Compound  Space group  System  experiment  Functional  Remark  Result
tetragonal Li₃Co₄O₄F₃  I4/mmm, #139  -1% biaxial strain in the (001) plane  -  DFT (PBE)  -  net magnetization 0.83 Bohr magnetons per atom
Sc2GaAlN4  R3m  -  -  DFT (LDA)  -  conduction-band effective mass 0.35 mₑ
W3NbS4Te4  Pm  -2.4% biaxial strain in the (010) plane  -  r2SCAN+D3(BJ)  -  maximum distance from Nb to its first-shell neighbors 2.412 Å; out-of-plane strain normal to (010) 1.003 %
MnTe2  Pa-3  -  formation enthalpy -125 kJ/mol (at 298 K, from electromotive forces at 300–450 K)  DFT (r2SCAN)  doubtful  formation energy per atom -0.39 eV atom⁻¹
trigonal Si₂CGe  P3m1, #156  +1% biaxial strain in the (0001) plane, other dimensions held  -  DFT (PBEsol)  -  D(E) averaged from about 0.4 eV below to about 0.4 eV above E_F 0.224 states/eV per atom; E_strain 1.667 meV per atom; mean in-plane stress (negative in compression) 1.955 GPa
tetragonal ZrGeO₄  I4₁/a, #88  +2.4% biaxial strain in the (110) plane  -  HSE06@PBE  -  calculated E_g 5.75 eV
hexagonal tin molybdenum selenide (SnMoSe₄)  P6̄m2, #187  -  -  rev-vdW-DF2  -  cell parameter a 3.519 Å; lattice parameter c 12.90 Å; crystallographic density D_x 6.367 g/cm³; nearest-neighbor distance averaged over all atoms 2.657 Å; minimum first-shell distance around Mo 2.589 Å; maximum distance from Mo to its first-shell neighbors 2.589 Å
rhombohedral indium gallium phosphide (InGa₅P₆)  R3, #146  -  -  SevenNet-0 (machine-learned potential)  -  formation energy per atom -0.38 eV atom⁻¹
rhombohedral Ga₂CS  R3m, #160  -1% uniaxial strain along [0001]  -  MACE-MPA-0 (machine-learned potential)  -  E_strain 0.695 meV per atom; uniaxial tensile stress (negative in compression) -1.397 GPa
trigonal Zn₄S₂SeTe  P3m1, #156  -  -  DFT (PBE)  -  bulk elastic modulus 57 GPa
chalcopyrite AgGaSe₂  -  -2.4% biaxial strain in the (001) plane  -  DFT (PBE)  -  E_strain 5.243 meV per atom; mean in-plane stress (negative in compression) -1.329 GPa
α-quartz SiO2  P3121  +1% uniaxial strain along [0001]  unstrained SiO2 (P3121): volume 12.58 Å³/atom (diffraction)  BKS (force field)  -  cell volume per atom 12.8 Å³/atom
cubic Rb₂AgSbCl₆  -  -2.4% biaxial strain in the (111) plane  -  DFT (PBEsol)  -  cell volume per atom 28.5 Å³/atom
rhombohedral Si₅CGe₄  R3m, #160  +1% uniaxial strain along [0001]  -  DFT (r2SCAN)  -  mean transverse normal strain -0.169 %
Li4TaCo3O8  R-3m  -1.5% uniaxial strain along [0001]  -  RPBE  -  largest on-site spin moment 2.678 μ_B
orthorhombic niobium manganese phosphide (NbMnP)  Pnma, #62  -  -  DFT (PBE)  -  cell volume per atom 13.1 Å³/atom
orthorhombic strontium hafnium lead oxide (Sr₃HfPb₂O₉)  Cmmm, #65  -  -  SevenNet-0 (machine-learned potential)  -  formation energy per atom -2.23 eV atom⁻¹
hexagonal ordered W₀.₅Mo₀.₅Te₂  P6̄m2, #187  -2.25% biaxial strain in the (0001) plane  -  rev-vdW-DF2  -  cell volume per atom 24.6 Å³/atom
rhombohedral PbZnSeTe  R3m, #160  -  -  SevenNet-0 (machine-learned potential)  doubtful: the cell is unstable against strain in DFT  C44 3.50 GPa; Poisson's ratio (Voigt–Reuss–Hill average) 0.408; longitudinal sound speed in the polycrystalline material 2.647 km/s; isotropic aggregate V_S 1.044 km/s; Debye temperature from elastic constants 108.6 K
hexagonal Cd₂AsCl  P6̄m2, #187  -  -  PET-OMat-S (machine-learned potential)  -  lowest Γ-point phonon frequency excluding acoustic modes (imaginary reported as negative) -35.19 cm⁻¹
monoclinic ordered GaP₀.₄As₀.₆  Cm, #8  +1.5% uniaxial strain along [100]  -  DFT (PBEsol)  -  maximum distance from P to its first-shell neighbors 2.389 Å; mean transverse normal strain -0.286 %
orthorhombic tantalum selenide (Ta₂Se₅)  Cmmm, #65  -  -  DFT (PBE)  -  D(E) averaged from about 0.2 eV below to about 0.2 eV above E_F 0.601 states/eV per atom
tetragonal BaTiO3  P4mm  -1.5% uniaxial strain along [001]  -  DFT (PBE)  -  E_strain 0.670 meV per atom; uniaxial tensile stress (negative in compression) -0.895 GPa
spinel AlV₂O₄  Fd3̄m, #227  started as Imma  -  WC  not the ground state; doubtful: the cell's symmetry or starting geometry may have kept it from a lower structure  largest on-site spin moment 1.716 μ_B
Ruddlesden–Popper Sr₃Ru₂O₇  I4/mmm, #139  -1% uniaxial strain along [100]  unstrained Sr3Ru2O7 (I4/mmm): volume 12.96 Å³/atom (diffraction)  DFT (PBE)  -  cell volume per atom 13.3 Å³/atom
tetragonal ordered GeS₀.₂Te₀.₈  I4/mmm, #139  at 1 GPa  -  DFT (PBE)  -  cell volume per atom 25.4 Å³/atom
rhombohedral yttrium scandium aluminum nitride (YSc₂AlN₄)  R3̄m, #166  -  -  MACE-MPA-0 (machine-learned potential)  without LO-TO splitting  highest optical phonon frequency at Γ 647 cm⁻¹
CrSBr  -  sheet, +1.2% uniaxial strain in its plane, at right angles to a shortest lattice vector  -  DFT (PBE)  -  electron affinity 5.46 eV
monoclinic Mg₂Zn₂STe₃  Pm, #6  +1.6% biaxial strain in the (001) plane, other dimensions held  -  PBE+D3(BJ)  -  conduction-band effective mass 0.12 mₑ
hexagonal tantalum indium tin sulfide (Ta₂InSnS₄)  P6̄m2, #187  -  -  PET-OMat-S (machine-learned potential)  -  cell volume per atom 21.5 Å³/atom
AuCuSn2  Imm2  +2% biaxial strain in the (010) plane  -  DFT (PBEsol)  -  maximum distance from Au to its first-shell neighbors 2.959 Å; out-of-plane strain normal to (010) -1.298 %
tetragonal GeC₃  P4̄m2, #115  -  -  rev-vdW-DF2  -  cell volume per atom 8.7 Å³/atom